Computed values

DFT-r2SCAN run on trigonal Ag3AlGa2S6 in P31c, no. 159, +0.8% uniaxial strain along [11-20] finished: cell parameter along the c axis = 13.67 angstrom, crystal density = 5.042 g/cm³, average nearest-neighbor distance = 2.419 angstrom, shortest Ag nearest-neighbour distance = 2.421 angstrom, longest Ag–X distance (X = first-shell neighbor) = 2.753 angstrom, average strain perpendicular to the loading direction = -0.245 %
DFT-r2SCAN run on rhombohedral WAl5 in R32, no. 155, -2% biaxial strain in the (10-10) plane finished: cell parameter along the c axis = 12.86 angstrom, crystal density = 5.988 g/cm³, average nearest-neighbor distance = 2.672 angstrom, shortest W nearest-neighbour distance = 2.675 angstrom, longest W–X distance (X = first-shell neighbor) = 2.869 angstrom, strain perpendicular to the (10-10) plane = 1.466 %; vs lab value: unstrained WAl5 (P63): density 5.742 g/cm³ (X-ray)
DFT-r2SCAN run on WC in P4/nmm, +2.25% biaxial strain in the (100) plane finished: cell parameter along the c axis = 4.660 angstrom, crystal density = 15.06 g/cm³, average nearest-neighbor distance = 2.178 angstrom, shortest W nearest-neighbour distance = 2.178 angstrom, longest W–X distance (X = first-shell neighbor) = 2.369 angstrom, strain perpendicular to the (100) plane = -1.500 %; vs lab value: unstrained WC (P-6m2): density 15630 kg/m³, or 15.63 g/cm³ (298 K)
r2SCAN+rVV10 run on trigonal Sn4S6SeTe in P3m1, no. 156 (remark: doubtful: two programs disagree under rev-vdW-DF2) finished: cell parameter along the c axis = 24.44 angstrom
DFT-HSE06 run on rhombohedral LaYO3 in R-3, no. 148, -0.75% biaxial strain in the (11-20) plane finished: cell parameter along the c axis = 15.42 angstrom, crystal density = 5.785 g/cm³, average nearest-neighbor distance = 2.270 angstrom, shortest Y nearest-neighbour distance = 2.245 angstrom, longest Y–X distance (X = first-shell neighbor) = 2.336 angstrom, strain perpendicular to the (11-20) plane = 0.659 %
DFT-r2SCAN run on tetragonal WRh2Al in P4/mmm, no. 123, -1% biaxial strain in the (100) plane finished: cell parameter along the c axis = 6.905 angstrom, crystal density = 12.63 g/cm³, average nearest-neighbor distance = 2.592 angstrom, shortest W nearest-neighbour distance = 2.731 angstrom, longest W–X distance (X = first-shell neighbor) = 2.840 angstrom, strain perpendicular to the (100) plane = 0.639 %
DFT-HSE06 run on scheelite-type YVO4 in I41/a, +2.4% biaxial strain in the (100) plane finished: cell parameter along the c axis = 11.47 angstrom, crystal density = 4.681 g/cm³, average nearest-neighbor distance = 1.821 angstrom, shortest Y nearest-neighbour distance = 2.352 angstrom, longest Y–X distance (X = first-shell neighbor) = 2.456 angstrom, strain perpendicular to the (100) plane = -2.217 %; vs lab value: unstrained YVO4 (I41/a): a = 5.04, c = 11.24 Å (powder, X-ray diffraction); unstrained YVO4 (I41/amd): density 4.22 g/cm³ (298 K)
DFT-r2SCAN run on rhombohedral Mo2O3 in R-3c, no. 167, -2% uniaxial strain along [11-20] finished: cell parameter along the c axis = 16.91 angstrom, crystal density = 7.652 g/cm³, average nearest-neighbor distance = 2.047 angstrom, shortest O nearest-neighbour distance = 2.045 angstrom, longest O–X distance (X = first-shell neighbor) = 2.128 angstrom, average strain perpendicular to the loading direction = 0.564 %
DFT-r2SCAN run on rhombohedral InAlO3 in R3c, no. 161, -1% biaxial strain in the (10-10) plane finished: cell parameter along the c axis = 13.20 angstrom, crystal density = 6.279 g/cm³, average nearest-neighbor distance = 1.920 angstrom, shortest In nearest-neighbour distance = 2.090 angstrom, longest In–X distance (X = first-shell neighbor) = 2.292 angstrom, strain perpendicular to the (10-10) plane = 0.675 %
DFT-r2SCAN run on σ-Ta2Al in P4_2/mnm, no. 136, +1% uniaxial strain along [100] finished: cell parameter along the c axis = 5.182 angstrom, crystal density = 12.60 g/cm³, average nearest-neighbor distance = 2.658 angstrom, shortest Al nearest-neighbour distance = 2.678 angstrom, longest Al–X distance (X = first-shell neighbor) = 3.067 angstrom, average strain perpendicular to the loading direction = -0.235 %; vs lab value: unstrained Ta2Al (Nb2Al type, P42/mnm): a = 9.828, c = 5.232 Å; unstrained Ta2Al (P42/mnm): density 12.774 g/cm³ (X-ray)
DFT-r2SCAN run on tetragonal Sc5RhPd4 in P4/mmm, no. 123, -2% biaxial strain in the (100) plane finished: cell parameter along the c axis = 16.09 angstrom, crystal density = 7.197 g/cm³, average nearest-neighbor distance = 2.821 angstrom, shortest Rh nearest-neighbour distance = 2.795 angstrom, longest Rh–X distance (X = first-shell neighbor) = 2.795 angstrom, strain perpendicular to the (100) plane = 2.417 %
DFT-r2SCAN run on rhombohedral GaAl3BP5 in R3m, no. 160, +0.5% biaxial strain in the (10-10) plane finished: cell parameter along the c axis = 46.52 angstrom, crystal density = 2.783 g/cm³, average nearest-neighbor distance = 2.247 angstrom, shortest B nearest-neighbour distance = 1.976 angstrom, longest B–X distance (X = first-shell neighbor) = 1.976 angstrom, strain perpendicular to the (10-10) plane = -0.324 %
DFT-HSE06 run on rhombohedral MgBe2Zn2S5 in R3m, no. 160, -1% biaxial strain in the (10-10) plane finished: cell parameter along the c axis = 45.49 angstrom, crystal density = 3.092 g/cm³, average nearest-neighbor distance = 2.207 angstrom, shortest Be nearest-neighbour distance = 2.071 angstrom, longest Be–X distance (X = first-shell neighbor) = 2.240 angstrom, strain perpendicular to the (10-10) plane = 0.913 %
DFT-PBEsol run on tetragonal IrCu2Ni in I4/mmm, no. 139, -2.4% biaxial strain in the (100) plane finished: cell parameter along the c axis = 7.151 angstrom, crystal density = 13.35 g/cm³, average nearest-neighbor distance = 2.499 angstrom, shortest Cu nearest-neighbour distance = 2.490 angstrom, longest Cu–X distance (X = first-shell neighbor) = 2.604 angstrom, strain perpendicular to the (100) plane = 3.623 %
DFT-r2SCAN run on rhombohedral TaV2C2 in R-3m, no. 166, +0.8% biaxial strain in the (11-20) plane finished: cell parameter along the c axis = 21.21 angstrom, crystal density = 9.073 g/cm³, average nearest-neighbor distance = 2.067 angstrom, shortest V nearest-neighbour distance = 2.027 angstrom, longest V–X distance (X = first-shell neighbor) = 2.039 angstrom, strain perpendicular to the (11-20) plane = -0.419 %
DFT-HSE06 run on trigonal Ba3SrGe2O6 in P-3m1, no. 164, -2% biaxial strain in the (10-10) plane finished: cell parameter along the c axis = 6.867 angstrom, crystal density = 5.577 g/cm³, average nearest-neighbor distance = 2.128 angstrom, shortest O nearest-neighbour distance = 1.839 angstrom, longest O–X distance (X = first-shell neighbor) = 1.845 angstrom, strain perpendicular to the (10-10) plane = 2.874 %
DFT-r2SCAN run on MoNbCSi in R3m, at 3 GPa (remark: doubtful) finished: cell parameter along the c axis = 19.24 angstrom
DFT-r2SCAN run on Ge7Si in P-4m2, +1% uniaxial strain along [100] finished: cell parameter along the c axis = 11.20 angstrom, crystal density = 4.942 g/cm³, average nearest-neighbor distance = 2.438 angstrom, shortest Si nearest-neighbour distance = 2.415 angstrom, longest Si–X distance (X = first-shell neighbor) = 2.424 angstrom, average strain perpendicular to the loading direction = -0.204 %
DFT-r2SCAN run on rhombohedral VB3 in R-3m, no. 166, -0.8% uniaxial strain along [1-100] finished: cell parameter along the c axis = 25.01 angstrom, crystal density = 4.482 g/cm³, average nearest-neighbor distance = 1.818 angstrom, shortest B nearest-neighbour distance = 1.685 angstrom, longest B–X distance (X = first-shell neighbor) = 2.148 angstrom, average strain perpendicular to the loading direction = 0.112 %
DFT-HSE06 run on chalcopyrite CdSiAs2, -1.5% biaxial strain in the (100) plane finished: cell parameter along the c axis = 10.78 angstrom, crystal density = 5.117 g/cm³, average nearest-neighbor distance = 2.421 angstrom, shortest Si nearest-neighbour distance = 2.347 angstrom, longest Si–X distance (X = first-shell neighbor) = 2.354 angstrom, strain perpendicular to the (100) plane = 1.463 %; vs lab value: unstrained CdSiAs2 (chalcopyrite, I-42d): a = 5.884, c = 10.882 Å (298 K), density 5.12 g/cm³ (X-ray density, X-ray diffraction)
DFT-HSE06 run on LiZn2GaS4 in I-42m, -2.4% biaxial strain in the (100) plane finished: cell parameter along the c axis = 10.36 angstrom, crystal density = 3.581 g/cm³, average nearest-neighbor distance = 2.301 angstrom, shortest S nearest-neighbour distance = 2.271 angstrom, longest S–X distance (X = first-shell neighbor) = 2.380 angstrom, strain perpendicular to the (100) plane = 2.604 %
DFT-r2SCAN run on tetragonal NbV4Rh5 in P4/mmm, no. 123, +1.2% uniaxial strain along [100] finished: cell parameter along the c axis = 18.27 angstrom, crystal density = 9.653 g/cm³, average nearest-neighbor distance = 2.641 angstrom, shortest Nb nearest-neighbour distance = 2.745 angstrom, longest Nb–X distance (X = first-shell neighbor) = 2.825 angstrom, average strain perpendicular to the loading direction = -0.331 %
r2SCAN+D3(BJ) run on tetragonal P in P4_2/mnm, no. 136 (remark: doubtful) finished: cell parameter along the c axis = 5.932 angstrom
DFT-r2SCAN run on tetragonal LiLuCl4 in I4_1/a, no. 88, +1.2% biaxial strain in the (100) plane finished: cell parameter along the c axis = 13.10 angstrom, crystal density = 4.080 g/cm³, average nearest-neighbor distance = 2.419 angstrom, shortest Li nearest-neighbour distance = 2.370 angstrom, longest Li–X distance (X = first-shell neighbor) = 2.372 angstrom, strain perpendicular to the (100) plane = -1.401 %